Simulation summary

rVV10 run on V2FeTeS5 (Cm) finished: mean atomic volume = 19.2 Å³/atom
DFT (PBEsol) run on GeSiO4 (I4_1md) finished: ε_s = 13.1
DFT (PBEsol) run on Ru2LaGeSi (I4mm), (001) biaxial strain, ε = +1.5% finished: DOS near E_F (about ±0.2 eV) = 0.455 states/eV per atom, ΔE vs. the undeformed cell = 6.777 meV/atom, mean biaxial stress (tension positive) = 4.173 GPa
WC run on MnP-type SnPd, +1.5% axial strain in the [100] direction finished: DOS near E_F (about ±0.2 eV) = 0.248 states/eV per atom
DFT (PBEsol) run on Ga2Gd (P6/mmm), +2% axial strain in the [1-100] direction finished: DOS near E_F (about ±0.2 eV) = 0.523 states/eV per atom, mean magnitude of the group velocity on the Fermi surface = 4.936 10⁵ m/s, spin polarisation near the Fermi level = -22.79 %, largest on-site spin moment = 6.846 μB, ΔE vs. the undeformed cell = 3.878 meV/atom, uniaxial stress (tension positive) = 2.944 GPa
MACE-MPA-0 (machine-learned potential) run on Ba4IrSe6 (R-3c) finished: Voigt–Reuss–Hill shear modulus = 11.92 GPa, Young's modulus E in the Hill approximation = 31.15 GPa, single-crystal elastic constant C11 = 45.29 GPa, single-crystal elastic constant C12 = 18.29 GPa, single-crystal elastic constant C13 = 14.73 GPa, single-crystal elastic constant C33 = 56.59 GPa
r2SCAN meta-GGA run on BT2 (Pnma), +0.8% axial strain in the [010] direction finished: orientationally averaged effective hole mass (harmonic average) = 3.241 m0, ΔE vs. the undeformed cell = 0.415 meV/atom, uniaxial stress (tension positive) = 1.320 GPa
DFT-LDA run on titanium(IV) selenide (P6_3mc), +1.6% biaxial strain in (0001), no Poisson relaxation finished: calculated energy band gap = 0.00 eV; vs expt.: unstrained TiSe2 (P-3m1): band gap 0.07 eV
r2SCAN meta-GGA run on WPO4F (C2/c), (001) biaxial strain, ε = +2% finished: strain perpendicular to the (001) plane = -1.297 %
MACE-MPA-0 (machine-learned potential) run on Sc2SiO5 (Pnma) finished: B_0 = 123 GPa
DFT (PBEsol) run on C4H7I2NS2 (Cc), ε = +2.4% along [010], all other strain components zero finished: frequency of the lowest Γ-point optical mode (negative values denote imaginary frequencies) = 19.26 1/cm, average electronic part of the relative permittivity = 3.778, directionally averaged long-wavelength refractive index = 1.944
HSE06 hybrid DFT run on Zn2Ag5 (I4/mmm) finished: calculated energy band gap = 0.00 eV
r2SCAN meta-GGA run on BiIn2Se (R-3m) (remark: doubtful) finished: DOS near E_F (about ±0.2 eV) = 0.362 states/eV per atom
HISS run on Pd4Ni3Fe2 (C2/m) finished: net spin moment = 1.16 μ_B/atom
DFT (PBEsol) run on V3Se4 (P-1), +1.5% axial strain in the [001] direction finished: lattice parameter along the a axis = 3.315 Å, unit-cell parameter b = 6.159 Å, unit-cell parameter c = 6.748 Å, density = 6.486 g cm⁻³, average nearest-neighbor distance = 2.456 Å, minimum first-shell coordination distance d_min of V = 2.412 Å
PBEsol+U run on Bi3CuO6 (P2/m) finished: calculated energy band gap = 0.59 eV
r2SCAN meta-GGA run on In3ZnCo8Mn4 (Pm-3m), +1% biaxial strain in (110), no Poisson relaxation finished: DOS near E_F (about ±0.4 eV) = 0.903 states/eV per atom, spin polarisation near the Fermi level = -48.29 %, largest on-site spin moment = 3.643 μB
r2SCAN meta-GGA run on In2Co (Fddd), at a pressure of 2.5 GPa finished: DOS near E_F (about ±0.4 eV) = 0.849 states/eV per atom
DFT (PBEsol) run on CoMn4Nb (F-43m) (remark: without LO-TO splitting) finished: top zone-centre optical mode = 364 1/cm
r2SCAN meta-GGA run on Hf7SiC2N2 (Pmm2) finished: mean atomic volume = 15.5 Å³/atom
MACE-MPA-0 (machine-learned potential) run on Al2Ga4As3Sb3 (P3m1), (0001) biaxial strain, ε = +3% finished: ΔE vs. the undeformed cell = 15.90 meV/atom, mean biaxial stress (tension positive) = 3.049 GPa
r2SCAN meta-GGA run on Ge3Si (C2/m) finished: orientationally averaged effective hole mass (harmonic average) = 0.113 m0
HSE06 hybrid DFT run on Ni3Sb (Pm-3m) finished: calculated energy band gap = 0.00 eV
HSE06 hybrid DFT run on PdS2O5 (C2/c) finished: calculated minimum direct band gap = 2.381 eV